When GaBr3 (P21/c) is calculated with r2SCAN meta-GGA, the cohesive energy is 2.65 eV per atom. Experimentally, GaBr3 (phase not stated) has a cohesive energy of 2.64 eV per atom (heats of formation).
We ran HSE06 with spin-orbit coupling on ScSI (Pmmn) (on the r2SCAN+rVV10 structure) and found that its theoretical least direct gap is 2.57 eV.
When CsMnBr3 (P63/mmc) is calculated with rVV10, the formation energy is -1.2 eV per atom.
We ran revPBE on β-MnS and found that its TO phonon at Γ is 269 cm⁻¹.
We ran AM05 on CsSmCdSe3 (Cmcm) and found that its lattice constant a is 4.306 Å, its lattice constant b is 16.179 Å and its lattice constant c is 11.180 Å. Experiment gives CsSmCdSe3 (Cmcm) a = 4.3, b = 15.779, c = 11.201 Å (153 K, diffraction, on the paper's own axes).
When URu2Si2 (I4/mmm) is calculated with rVV10 (remark: in its own antiferromagnetic order), the magnetic moment is 0.0 μB per atom.
We ran r2SCAN+rVV10 on D8m Mo5Si3 and found that its magnetic moment is 0.0 μB per atom.
We ran r2SCAN+D3 on zinc blende CuF and found that its lattice constant a is 4.757 Å.
When Cr2GaC (P63/mmc) is calculated with revPBE+D3 (remark: in its own antiferromagnetic order), the magnetic moment is 0.0 μB per atom.
We ran DFT-LDA on orthorhombic perovskite NaOsO3 and found that its magnetic moment is 0.0 μB per atom.
We ran AM05 on rock-salt LaTe (Fm-3m) and found that its lattice constant a is 6.397 Å. Experiment gives LaTe (Fm-3m) a = 6.41 Å (rock-salt).
When K2SO4 (Pnma) is calculated with r2SCAN+D4, the theoretical band gap is 6.4 eV.
We ran SCAN on bromargyrite (AgBr) and found that its bulk modulus is 47 GPa. In experiments on AgBr (Fm-3m), the bulk modulus is 40.6 GPa (rock salt, single crystal, from stiffness constants).
When honeycomb Na2IrO3 is calculated with vdW-DF2 (remark: the same as without the splitting, since it is a metal in vdW-DF2), the highest phonon at Γ with LO-TO splitting is 496 cm⁻¹.
We ran BLYP on mohite (Cu2SnS3) and found that its lattice constant a is 6.865 Å, its lattice constant b is 11.895 Å, its lattice constant c is 6.898 Å and its cell angle β is 109.71 degrees. Experiment gives Cu2SnS3 (Cc) a = 6.653, b = 11.537, c = 6.665 Å (single crystal, single-crystal X-ray diffraction, on the paper's own axes).
We ran MS2 on wurtzite MgTe (P63mc) and found that its volume is 34 Å³ per atom. Experiment gives it a volume of 33.00 Å³/atom (diffraction).